Simulation summary

r2SCAN gives CaGeO3 wollastonite in P-1 (+2.4% biaxial strain in the (001) plane) a volume of 15.0 Å³/atom. In the lab, unstrained CaGeO3 (P-1) shows a volume of 14.31 Å³/atom (diffraction). r2SCAN gives Ag2Cd2Pt in Cm a volume of 17.7 Å³/atom. HSE06 gives SbNO in I2_12_12_1 (-4.5% uniaxial strain along [001]) a volume of 20.3 Å³/atom. TPSSh gives NaSrSb in P63/mmc a volume of 32.1 Å³/atom.